MACE-MPA-0 (machine-learned potential) predicts that the Cs-Mg-Zn-Bi compound CsMgZn3Bi3 (Pmm2) has an E_form of -0.13 eV atom⁻¹.
rVV10 predicts that wolframite-type MgMoO4 (P2/c) has a total-energy difference E − E_Cmcm of -3.65 meV atom⁻¹.
PBEsol predicts that VRuSb (vanadium ruthenium antimonide) (F-43m) (on the lattice of VFeSb) has a longitudinal sound velocity vl (polycrystalline) of 6.324 km/s, a transverse elastic wave velocity in the polycrystal of 2.462 km/s and a Debye temperature from elastic constants of 332.5 K.
PBEsol gives Sn2Ge3SSe4 (R3m) an E_form of -0.32 eV atom⁻¹.
PBEsol predicts that V5WC3 (vanadium tungsten carbide) (P3m1) has a min. optical phonon freq. at Γ (imag. as negative) of 72.61 cm^-1, an ab-plane electron-phonon resistivity at 300 K of 25.93 uOhm cm, a c-axis electron-phonon resistivity at 300 K of 19.30 uOhm cm, a λep of 0.250 and a 300 K electron mean free path of 7.724 nm.
PBEsol+DMFT predicts that the Ni-Cu-Ag compound Ni9CuAg2 (C2/m) has a calculated energy gap of 0.00 eV.
PBEsol predicts that the Mo-Pd compound MoPd4 (I4/m) (+2% biaxial strain in the (001) plane) has an atomic volume of 14.7 Å^3/atom.
PBEsol gives the Fe-Cu-Ga compound FeCu2Ga4 (I4/mmm) (-3% biaxial strain in the (100) plane, other dimensions held) a min. optical phonon freq. at Γ (imag. as negative) of 69.41 cm^-1.
r²SCAN gives BeHg3S2Se2 (Fmm2) (+1% biaxial strain in the (001) plane) an E(ε) − E(0) of 0.870 meV atom⁻¹ and an average of the two in-plane principal stresses (tension taken as positive) of 0.575 GPa.
LDA gives ZnAlBO4 (I-4) (-0.8% biaxial strain in the (001) plane) a calculated energy gap of 4.21 eV.
HSE06 gives the Hf-Ir-Cu compound HfIrCu (Cmcm) (-0.75% biaxial strain in the (010) plane) an atomic volume of 16.1 Å^3/atom.
PBEsol gives Hf2TiCoV4Ge4 (Amm2) (at 10 GPa) an atomic volume of 14.3 Å^3/atom.
PBEsol gives BeAgVO4 (beryllium silver vanadium oxide) (I-4) a stiffness matrix element C33 of 102.7 GPa, a stiffness matrix element C44 of 26.89 GPa, a Poisson's ratio νH in the Hill approximation of 0.335, a longitudinal sound velocity vl (polycrystalline) of 5.222 km/s, a transverse elastic wave velocity in the polycrystal of 2.599 km/s and a Debye temperature from elastic constants of 372.1 K.
PET-OMat-S (machine-learned potential) predicts that CaCrMnP2 (calcium chromium manganese phosphide) (I-4m2) (-3% biaxial strain in the (100) plane) has an E(ε) − E(0) of 11.69 meV atom⁻¹ and an average of the two in-plane principal stresses (tension taken as positive) of -4.401 GPa.
MS1 predicts that MoP (molybdenum phosphide) (Pnma) has an atomic volume of 14.4 Å^3/atom. Experimentally, MoP (P-6m2) has a volume of 14.35 Å³/atom (diffraction).
r2SCAN0+SOC gives RbK3Zn2Se4 (rubidium potassium zinc selenide) (Cm) a calculated energy gap of 4.03 eV.
PET-MAD-S 1.6 (machine-learned potential) predicts that Ti2VMo9 (Immm) has a bulk modulus of 175 GPa.
rVV10 predicts that Cu2CrBr6 (copper chromium bromide) (R-3) (on the lattice of Cu2MoBr6) has an average nearest-neighbor distance of 2.402 Å and an average distance from the Cr site to its 6 nearest neighbors of 2.543 Å.
PBEsol gives Rb2LiLuF6 (rubidium lithium lutetium fluoride) (Fm-3m) an E_form of -3.34 eV atom⁻¹.
PBEsol predicts that the La-Ag-Sn compound La2AgSn3 (Cm) has a min. optical phonon freq. at Γ (imag. as negative) of 57.13 cm^-1, a λep of 0.379 and a 300 K electron mean free path of 4.447 nm.
HSE06 predicts that ZrSiC2 (P63mc) has a calculated energy gap of 1.57 eV.
AM05 gives Na2BrCl (Cmmm) an atomic volume of 35.1 Å^3/atom.
HSE06 gives In2AlP2As (I-4m2) (-1.6% biaxial strain in the (001) plane) a calculated direct gap Eg,dir of 1.759 eV.
PET-OMat-S (machine-learned potential) gives WV2C2Si (P63/mmc) a Voigt–Reuss–Hill shear modulus of 123.1 GPa, a Young's modulus (Voigt–Reuss–Hill average) of 311.1 GPa, a stiffness matrix element C11 of 364.6 GPa, a stiffness matrix element C12 of 121.3 GPa, a stiffness matrix element C13 of 165.9 GPa and a stiffness matrix element C33 of 337.8 GPa.